How well do first-principles methods describe Bi4SnTe7 (P-3m1)?

Formation energy: calculated: vdW-DF3-opt2 -0.235 eV/atom; vdW-DF-cx -0.231 eV/atom; HSE06+D3 -0.268 eV/atom; r2SCAN+rVV10 -0.274 eV/atom; optB86b-vdW -0.238 eV/atom; rev-vdW-DF2 -0.238 eV/atom | lab: -255.8 kJ/mol, or -0.2209 eV/atom (formation enthalpy, 298 K, EMF)
Lattice constant c: calculated: rev-vdW-DF2 24.13 Å | lab: 24.06 Å (trigonal)
Lattice constant a: calculated: rev-vdW-DF2 4.438 Å | lab: 4.392 Å (trigonal); 4.39 Å (trigonal); 4.4 Å (powder, X-ray diffraction); 4.404 Å (trigonal)